* iridium trisilicide (space group P63mc): r2SCAN0 lattice constant a 4.693 Å, lattice constant c 6.294 Å; vs observed: a = 4.35, c = 6.63 Å (hexagonal)
* TbN (space group Fm-3m): HSE06+D3 lattice constant a 4.871 Å; vs observed: a = 4.934 Å (NaCl type)
* FeB-type YPt (space group Pnma): SCAN lattice constant a 7.116 Å, lattice constant b 4.428 Å, lattice constant c 5.532 Å
* lanthanum rhodate (space group Pnma): r2SCANh theoretical band gap 1.73 eV; vs observed: band gap 1.35 eV
* scheelite-type barium tungstate: PBE+U highest phonon at Γ with LO-TO splitting 902 cm⁻¹
* η-AuSn4 (space group Ccce): DFT (PBEsol) formation energy -0.10 eV per atom; vs observed: AuSn4 (phase not stated): formation enthalpy -9.25 kcal/mol (298.15 K)
* goslarite (ZnSO4·7H2O): rVV10 lattice constant a 6.710 Å, lattice constant b 11.877 Å, lattice constant c 12.001 Å
* Ruddlesden-Popper strontium orthotitanate: r2SCAN+D3 (remark: without LO-TO splitting) highest zone-center phonon 571 cm⁻¹; vs observed: highest zone-centre phonon 578 cm⁻¹ (powder, Raman)
* tantalum trichloride (space group C2/m): PET-OMATPES (a learned potential that was trained on r2SCAN), at its own relaxed structure and not DFT's volume 24.3 Å³ per atom; vs observed: TaCl3 (Fd-3m): volume 41.17 Å³/atom (diffraction)
* cotunnite-type calcium hydride (space group Pnma): HSE06+D3 lattice constant a 5.772 Å, lattice constant b 3.506 Å, lattice constant c 6.638 Å; vs observed: a = 5.945, b = 3.592, c = 6.805 Å (powder X-ray diffraction, on the paper's own axes)
* TlAgSe2 (space group P-31m): vdW-DF-cx lattice constant a 10.119 Å, lattice constant c 7.473 Å; vs observed: a = 9.7, c = 8.25 Å (diffraction)
* β-NiGa: DFT (r2SCAN) cohesive energy 4.09 eV per atom
* β-potassium chromate: r2SCANh (remark: the highest polar mode's) TO phonon at Γ 995 cm⁻¹
* ThS (space group Fm-3m): r2SCAN+rVV10, corrected for spin-orbit coupling formation energy -2.06 eV per atom; vs observed: formation enthalpy -94.5 kcal/mol (single crystal, 298 K)
* zinc-blende gallium arsenide (space group F-43m): r2SCAN+rVV10 TO phonon at Γ 269 cm⁻¹; vs observed: zone-centre TO phonon 269 cm⁻¹ (300 K, Raman)
* CsGdHgSe3 (space group Cmcm): r2SCAN+D4 spin moment of Gd 6.99 μB
* zabuyelite (lithium carbonate) (space group C2/c): MS2 volume 9.6 Å³ per atom; vs observed: volume 9.74 Å³/atom (diffraction)
* orthorhombic YFeO3 (space group Pnma): r2SCAN+U, harmonic (remark: without LO-TO splitting) highest zone-center phonon 650 cm⁻¹
* C54 titanium disilicide (space group Fddd): r2SCAN+rVV10 formation energy -0.56 eV per atom; vs observed: formation enthalpy -42.9 kcal/mol (298 K)
* barium hexaboride (space group Pm-3m), on the HSE06 structure: G₀W₀@HSE06 theoretical band gap 0.75 eV
* Heusler Co2MnSn: r2SCAN0 (remark: in its own antiferromagnetic order) magnetic moment 0.00 μB per atom; vs observed: saturation moment per atom 1.258 μB (5 K, SQUID magnetometry)
* α-BaZn2As2 (space group Pnma), on the r2SCAN structure: an optimally tuned hybrid with spin-orbit coupling theoretical least direct gap 0.74 eV
* SrIn2As2 (space group P63/mmc): B3LYP lattice constant a 4.330 Å, lattice constant c 18.444 Å; vs observed: a = 4.222, c = 18.11 Å (hexagonal EuIn2P2 type, single crystal, 200 K, single-crystal X-ray diffraction)
* ilmenite iron(II) titanate, on the r2SCAN+U structure: PBE0 theoretical band gap 3.28 eV
* zinc-blende BP (space group F-43m): DFT (r2SCAN) (remark: without LO-TO splitting) highest zone-center phonon 819 cm⁻¹; vs observed: highest zone-centre phonon 794 cm⁻¹ (zinc blende, 300 K, Raman scattering)
* molybdenum diiodide (space group Cmce): DFT (PBE) (remark: it relaxed far from the starting structure) formation energy -0.40 eV per atom; vs observed: formation enthalpy -105 kJ/mol
* chalcopyrite cadmium tin arsenide: HSE06, corrected for spin-orbit coupling theoretical band gap 0.13 eV; vs observed: band gap 0.26 eV (chalcopyrite)
* antimony(V) oxide (space group C2/c): vdW-DF2 volume 12.8 Å³ per atom; vs observed: volume 11.37 Å³/atom (diffraction)
* rock-salt europium(II) sulfide (space group Fm-3m): DFT (PBE) formation energy -2.18 eV per atom; vs observed: formation enthalpy -106.7 kcal/mol (298 K)
* TlInP2Se6 (space group P-1): PBE+D3 (remark: D3 may have made this false) volume 26.1 Å³ per atom; vs observed: volume 26.06 Å³/atom (175 K, diffraction)
* zirconium trichloride (space group P63/mcm): HSEsol theoretical least direct gap 1.09 eV
* bismuth copper oxyselenide (space group P4/nmm): DFT (PBEsol) volume 16.9 Å³ per atom